First-principles data

hexagonal LiBaBi [P-6m2]
functional: GGA-PBEsol
elastic Debye temperature: 187.7 K

Y2ScCu3O6 [C2/m]
functional: r2SCAN meta-GGA
lattice constant a: 5.933 Å
lattice constant b: 10.28 Å
lattice constant c: 6.005 Å
density: 4.893 g/cm³
mean distance to the nearest neighbour: 1.916 Å
β of the conventional cell: 109.2 °

SnO2 [Pbca]
functional: SCAN+rVV10
calculated smallest direct gap: 1.919 eV
expt.: SnO2 (P42/mnm): band gap = 3.6 eV (300 K, optical)

trigonal KLaPbF6 [P3]
functional: GGA-PBEsol
elastic Debye temperature: 272.1 K

tetragonal Ag9Li [P4/mmm]
functional: r2SCAN meta-GGA
energy of formation: -0.03 eV per atom

Mg3ZnSe2Te2 [C2]
functional: LDA+U
remark: doubtful: it includes the strain energy of another functional's geometry
energy of mixing from Zn2SeTe and Mg2SeTe in the I-42d structure: 9.854 meV/atom

Fe2Cu3 [I4/mmm]
functional: GGA-PBEsol
bulk modulus: 171 GPa

NbTiPd2Cu2Al2 [P-4m2]
functional: PET-MAD-S 1.6 (machine-learned potential)
shear modulus (Hill average): 43.53 GPa
Young's modulus (Hill average): 119.6 GPa
elastic constant C11: 236.8 GPa
elastic constant C12: 88.67 GPa
elastic constant C13: 145.9 GPa
elastic constant C33: 181.7 GPa